compound	space group	system	functional	remark	result	experiment
HfTiO4	P-4m2	at 10 GPa	DFT (PBE)	-	change in cell volume -5.341 %	-
LuAgF4	R-3m, no. 166	-	optB88-vdW	-	electron effective mass 0.57 m_e	-
ZrFe6Si6	P6/mmm, no. 191	-	TPSS	doubtful	net magnetic moment μ 0.0 Bohr magnetons per atom	-
Sc3Ga2AlN6	P3m1	-	PET-MAD-S 1.6 (machine-learned potential)	without LO-TO splitting	highest optical phonon frequency at Γ 745 cm⁻¹	-
WReS3Se	P3m1	-	PBE+D3(BJ)	-	net magnetic moment μ 0.0 Bohr magnetons per atom	-
TiSiC2	R3m, no. 160	-1.6% axial strain in the [0001] direction	DFT (PBE)	-	directionally averaged hole effective mass (harmonic mean) 1.379 m_e; strain energy 3.093 meV/atom; axial stress under uniaxial loading (tensile positive) -5.133 GPa	-
TiTaSi2	P-6m2, no. 187	biaxially strained by -2.4% in the (010) plane	DFT (LDA)	-	cell volume per atom 15 Å3/atom	-
Co9Al2Ge	P-3m1, no. 164	-	DFT (PBE)	-	mean density of states in a window of roughly ±0.4 eV centred on EF 1.453 states/eV per atom; degree of spin polarisation around EF -65.62 %; largest on-site spin moment 1.250 μB	-
MgSnBi2	R3m, no. 160	-	DFT (r2SCAN)	-	a 4.779 Å; cell length c 22.62 Å; density ρ 6.248 g/cm^3; mean nearest-neighbor separation 2.869 Å	-
CdSnGe2O4	Cm	-	DFT (LDA)	-	cell volume per atom 14 Å3/atom	-
W2Se3S	-	sheet, +2% uniaxial strain along a shortest lattice vector	HSE06@PBE	-	calculated minimum direct energy gap 1.973 eV	-
NbMoC2	Pmm2, no. 25	-	SCAN	-	mean density of states in a window of roughly ±0.2 eV centred on EF 0.620 states/eV per atom; mean Fermi velocity ⟨vF⟩ 3.674 10⁵ m/s	-
ordered Ca0.5Sr0.5HfO3	P4/mmm, no. 123	-	DFT (r2SCAN)	doubtful	mean nearest-neighbor separation 2.207 Å; a 4.087 Å; cell length c 8.173 Å; average Hf-site bond length (6 nearest neighbors) 2.044 Å	-
gallium antimonide	I-4m2, no. 119	-0.75% axial strain in the [110] direction	PET-MAD-S 1.6 (machine-learned potential)	without LO-TO splitting	highest optical phonon frequency at Γ 146 cm⁻¹	GaSb (F-43m): highest zone-centre phonon = 226 cm⁻¹ (by Raman scattering, on a bulk sample)
TiWN2	P3m1	-	DFT (PBEsol)	-	mean density of states in a window of roughly ±0.2 eV centred on EF 0.235 states/eV per atom; mean Fermi velocity ⟨vF⟩ 2.448 10⁵ m/s	-
ordered InTe0.5Se0.5	-	nanosheet	PBEsol+D3(BJ)	doubtful	electron affinity 4.1 eV	-
PtPdSnSi	Pmc21, no. 26	biaxially strained by -0.5% in the (010) plane	DFT (PBEsol)	-	a 3.685 Å; lattice constant b 6.462 Å; cell length c 5.743 Å; density ρ 10.89 g/cm^3; mean nearest-neighbor separation 2.457 Å; minimum distance from Pt to its nearest neighbors 2.473 Å	-
HfWMoC2	R3m, no. 160	-	DFT (r2SCAN)	-	mean density of states in a window of roughly ±0.2 eV centred on EF 0.651 states/eV per atom	-
ordered In0.25Ga0.75Se0.75S0.25	P3m1, no. 156	biaxially strained by +2.4% in the (0001) plane	PBE+D3(BJ)	-	a 3.885 Å; cell length c 15.82 Å; density ρ 4.762 g/cm^3; mean nearest-neighbor separation 2.501 Å; minimum distance from Ga to its nearest neighbors 2.450 Å; longest Ga–neighbour distance in the first coordination sphere 2.629 Å	-
ZrSi2O6	C222, no. 21	biaxially strained by -2.4% in the (001) plane	SevenNet-0 (machine-learned potential)	-	cell volume per atom 17 Å3/atom	-
TiHfS2Se2	P2/m	-	PBE+D3(BJ)	-	cell volume per atom 21 Å3/atom	-
Fe2CoPt	Pmm2, no. 25	biaxially strained by +0.8% in the (001) plane	DFT (PBE)	-	mean density of states in a window of roughly ±0.4 eV centred on EF 0.690 states/eV per atom; degree of spin polarisation around EF -54.05 %; largest on-site spin moment 2.891 μB	-
wurtzite SiGe	P63mc	-4.5% uniaxial strain along [11-20], other dimensions held	PW91	-	minimum optical phonon frequency ω_min at the Γ point (imaginary modes negative) 65.61 cm⁻¹	-
SnSi5	P31m, no. 157	-	DFT (PBE)	-	VRH shear modulus G 51.34 GPa; modulus of elasticity (Hill average) 125.6 GPa; second-order elastic constant C11 151.9 GPa; second-order elastic constant C12 41.93 GPa; second-order elastic constant C13 29.09 GPa	-